First-principles data

crystal, symmetry, method, result, measured
1T-PdSe2, "P-3m1, trigonal", PBEsol, average volume per atom 19.2 Å3/atom, PdSe2 (Pbca): volume 21.20 Å³/atom (diffraction)
W5TiAl2, "P-4m2, tetragonal", PBEsol, formation enthalpy -0.13 eV per atom, -